Calculated properties

| Formula | Space group | Functional | Remark | Result | experimental value |
|---|---|---|---|---|---|
| orthorhombic YGa | No. 63 | DFT-PBE | - | E_f -0.67 eV atom⁻¹ | formation enthalpy -140 kJ/mol (powder, high-temperature direct synthesis calorimetry) |
| orthorhombic potassium perchlorate | No. 62 | revPBE+D3 | of the electrons alone, at long wavelengths | refraction index 1.48; birefringence magnitude 0.00534 | refractive index 1.4717 |
| gamma-CuI | F-43m | vdW-DF2 | - | calculated band gap Eg 0.75 eV | band gap 3.12 eV |
| cubic strontium nitrate | No. 205 | LAK | - | c33 48.9 GPa; c44 21.6 GPa; c66 21.6 GPa | C44 15.9 GPa (cubic, single crystal, 293 K) |